| crystal | symmetry | case | lab value | theory | remark | result |
|---|---|---|---|---|---|---|
| tetragonal perovskite lead titanium oxide | - | at 12 GPa | - | DFT-PBE | - | calculated Eg^dir 1.725 eV |
| rock salt scandium monoselenide | Fm-3m, No. 225 | - | volume 20.09 Å³/atom (diffraction) | DFT-PBEsol | - | cell volume per atom 19.7 Å³ per atom |
| zinc-blende CdTe | F-43m | +0.5% biaxial strain in the (001) plane | unstrained CdTe (zinc blende, F-43m): Debye temperature 163 K (from elastic constants); unstrained CdTe (zincblende, F-43m): Poisson's ratio 0.41, longitudinal speed of sound 3.35 km/s, transverse speed of sound 1.7 km/s (300 K) | DFT-PBEsol | - | ν_VRH 0.346; polycrystalline longitudinal elastic wave velocity vl 3.221 km s⁻¹; polycrystalline shear wave velocity 1.563 km s⁻¹; Debye temperature from elastic wave velocities 160.7 K |
| 6H-silicon carbide | - | - | volume 10.36 Å³/atom (6-layer polytype, diffraction) | PET-OMAD-S (machine-learned potential) | - | cell volume per atom 10.3 Å³ per atom |
| beta-tin | I41/amd, No. 141 | - | - | DFT-r2SCAN | - | lowest ω_opt(Γ) (< 0 if imaginary) 48.75 cm-1 |
| Ca3PCl3 perovskite | - | +1.5% biaxial strain in the (001) plane | - | DFT-PBEsol | - | calculated Eg^dir 1.685 eV |
| K2NiF4-type barium orthostannate | - | - | - | WC | doubtful | reciprocal of the direction-averaged inverse hole effective mass 1.712 m_0 |
| magnesite (MgCO3) | R-3c | at 3 GPa | MgCO3 (magnesite, R-3c) at ambient pressure: thermal conductivity 5.83 W/(m K) (polycrystal, 298 K), thermal conductivity 5.82 W/(m K) (298 K, natural), thermal conductivity 5.83 W/(m K) | PET-MAD-S 1.6 (machine-learned potential) | - | Tr(κL)/3 at 300 K 19.92 W/(m K); lattice thermal conductivity perpendicular to the c axis at 300 K 19.49 W/(m K); lattice contribution to the c-axis thermal conductivity at 300 K 20.78 W/(m K); average κL at 300 K (isotopically pure) 20.40 W/(m K) |
| AlBaGe | P-6m2, No. 187 | - | - | DFT-PBE | - | E_form -0.47 eV per atom |
| Sc2InN3 | I4/mmm | - | - | PBEsol on HSE06 bands+SOC | doubtful | Tr(μh)/3 at T = 300 K 155.8 cm² V⁻¹ s⁻¹; basal-plane μp at 300 K 232.6 cm² V⁻¹ s⁻¹; 300 K mobility of holes averaged over directions perpendicular to the stress 232.6 cm² V⁻¹ s⁻¹ |
| akimotoite (MgSiO3) | R-3 | at 9 GPa | MgSiO3 (ilmenite structure, R-3) at ambient pressure: shear modulus 132 GPa (298 K, isotropic average), C11 472 GPa (298 K), C13 70 GPa (298 K); MgSiO3 (ilmenite, R-3) at ambient pressure: C12 168 GPa (single crystal); MgSiO3 (phase not stated) at ambient pressure: Young's modulus 90 GPa (ceramic) | DFT-PBEsol | - | G_Hill 140.1 GPa; Young's modulus (Voigt–Reuss–Hill average) 352.3 GPa; elastic stiffness constant C11 489.1 GPa; elastic stiffness constant C12 176.5 GPa; elastic stiffness constant C13 115.9 GPa |
| ZnAgP | F-43m, No. 216 | - | - | PET-MAD-S 1.6 (machine-learned potential) | - | elastic stiffness constant C11 109.1 GPa; elastic stiffness constant C12 70.08 GPa; elastic stiffness constant C44 -2.70 GPa |
| InAl2NAs2 | I-4m2 | +2% biaxial strain in the (001) plane | - | DFT-r2SCAN | - | ΔE vs. the undeformed cell 6.521 meV/atom; average of the two in-plane principal stresses (tension taken as positive) 2.768 GPa |
| B2 AlIr | - | - | - | DFT-PBEsol | doubtful | electronic density of states near the Fermi level (within about 0.2 eV) 0.234 states/eV per atom |
| TaZr2C2N | P-3m1, No. 164 | - | - | DFT-r2SCAN | - | lowest ω_opt(Γ) (< 0 if imaginary) 128.2 cm-1 |
| Ag3CuI4 | P-43m, No. 215 | - | - | DFT-HSE06 | - | calculated VBM–CBM gap 2.45 eV |